First-principles data

PBEsol predicts that AgNi7 (Fm-3m, cubic) (on the lattice of Pd7Ag) has a total magnetic moment per atom of 0.6 μB/atom.

PET-MAD-S 1.6 (machine-learned potential) gives AlCLuO (P6_3mc, hexagonal) (remark: without LO-TO splitting) a highest phonon wavenumber at q = 0 (without LO–TO splitting) of 748 1/cm.

rVV10 predicts that Se6Sn2Ti (C2/m, monoclinic) (-2% biaxial strain in the (001) plane) has a lowest ω_opt(Γ) (< 0 if imaginary) of -42.19 1/cm.

PBEsol predicts that SrSnBr6 (Fm-3m) has a lowest ω_opt(Γ) (< 0 if imaginary) of -35.08 1/cm.

PBEsol predicts that Ba2BrH3 (P-3m1, trigonal) (+3% shear strain between [11-20] and [1-100]) has a calculated energy gap of 1.9 eV.

GFN1-xTB (tight binding) predicts that alpha-Ti (+1.5% biaxial strain in the (10-10) plane) has a mean atomic volume of 19 Å3/atom. Measurements on unstrained Ti (P63/mmc) find a volume of 17.66 Å³/atom (diffraction).

HSE06+BSE gives ScF3 (P-3m1) an EB of the lowest-lying direct exciton of 1.746 eV, an excitation energy of the lowest-lying bright excitonic state of 6.502 eV and a n at 589 nm including e–h interaction of 1.673. As measured, ScF3 (Pm-3m) has a refractive index of 1.4 (single crystal, refractometry at 589 nm).

BLYP predicts that γ-GeMg2O4 (+3% uniaxial strain along [001], other dimensions held) has a calculated energy gap of 2.8 eV. Experimentally, GeMg2O4 (spinel, Fd-3m) has an optical gap of 5.1 eV (film, spectroscopic ellipsometry).

rigid-ion Morse (force field) gives ilmenite-type GeMgO3 (R-3, rhombohedral) (-0.5% uniaxial strain along [0001]) an energy relative to the unstrained structure of 0.212 meV/atom and a uniaxial stress σ (positive in tension) of -1.375 GPa.

LDA gives CuScY (P4/nmm, tetragonal) (remark: doubtful: it includes the strain energy of another functional's geometry) a formation energy from the elements of -0.1 eV per atom.

r²SCAN gives MnV2 (I4/mmm, tetragonal) (-1.5% biaxial strain in the (110) plane) a perpendicular strain ε⊥ along the (110) normal of 1.381 %.

HSE06 predicts that FeZn2Zr3 (P4/mmm, tetragonal) has a total magnetic moment per atom of 0.1 μB/atom.

BLYP gives Ga5Zr3 (Pmmm, orthorhombic) a density of states N(E) averaged over approximately EF ± 0.2 eV of 0.554 states/eV per atom.

PBEsol predicts that CsHgNaS2 (I-4m2, tetragonal) (remark: doubtful) has a static dielectric constant ε0 of 16.

rMS-RPBEl predicts that F6GaNb (P312, trigonal) (+1.6% biaxial strain in the (0001) plane, other dimensions held) has a calculated energy gap of 4.2 eV.

revPBE0 predicts that MgScIrSn (F-43m) has a calculated Eg (direct) of 2.130 eV.

PET-OMAD-S (machine-learned potential) predicts that AgCo2Al3 (P4/mmm) has a stiffness matrix element C44 of 73.81 GPa, a νH of 0.273, a longitudinal sound velocity vl (polycrystalline) of 6.042 km s⁻¹, a vt (polycrystal) of 3.375 km s⁻¹ and a Debye temperature from elastic constants of 478.0 K.

PET-OMat-S (machine-learned potential) gives HfTe (I4_1md, tetragonal) a lowest ω_opt(Γ) (< 0 if imaginary) of 89.39 1/cm.

HSE06 gives ordered Al0.75Ga0.25P0.5As0.5 (Amm2, orthorhombic) (-0.8% uniaxial strain along [100]) a calculated energy gap of 1.9 eV.

HSE06 predicts that ordered Mg0.5Zn0.5La (P4/mmm, tetragonal) has a calculated energy gap of 0.0 eV.

PBEsol gives Ag2MgSnTe4 (I-4, tetragonal) a lowest ω_opt(Γ) (< 0 if imaginary) of 27.78 1/cm.

vdW-DF3-opt1 gives BCNa (P6_3/mmc, hexagonal) a calculated energy gap of 0.9 eV.

PBEsol gives ordered AlAs0.6Sb0.4 (R3m, rhombohedral) a stiffness matrix element C13 of 33.73 GPa, a stiffness matrix element C33 of 124.3 GPa, a stiffness matrix element C44 of 30.03 GPa, a νH of 0.269, a theoretical Vickers hardness (Hv, empirical model) of 5.168 GPa and a longitudinal sound velocity vl (polycrystalline) of 5.231 km s⁻¹.

r²SCAN predicts that CGd3Sc (Pm-3m, cubic) (remark: without LO-TO splitting) has a highest phonon wavenumber at q = 0 (without LO–TO splitting) of 205 1/cm.